G₀W₀@r²SCAN run on Cs3Al2H3F6 (P63/m) finished: theoretical band gap by G0W0 = 7.21 eV
G₀W₀@r²SCAN run on cubic perovskite caesium magnesium chloride finished: theoretical band gap by G0W0 = 7.55 eV; vs measured: CsMgCl3 (P63/mmc): band gap = 8.5 eV
G₀W₀@r²SCAN run on La2O2Te (I4/mmm) finished: theoretical band gap by G0W0 = 3.28 eV
G₀W₀@r²SCAN run on Li3SbTe3 (Pna21) finished: theoretical band gap by G0W0 = 2.56 eV